Computed values

wurtzite-stannite ZnCu2GeS4, -0.8% uniaxial strain along [010]; HSE06; computed Eg^dir: 1.845 eV [expt.: unstrained ZnCu2GeS4 (Pmn21): smallest direct gap 2.38 eV (300 K, electrolyte electroreflectance)]
CsIO3 (space group R3m, No. 160), -1.6% biaxial strain in the (0001) plane; r2SCAN; average volume per atom: 20 Å³/atom [expt.: unstrained CsIO3 (R3m): volume 20.37 Å³/atom (296 K, diffraction)]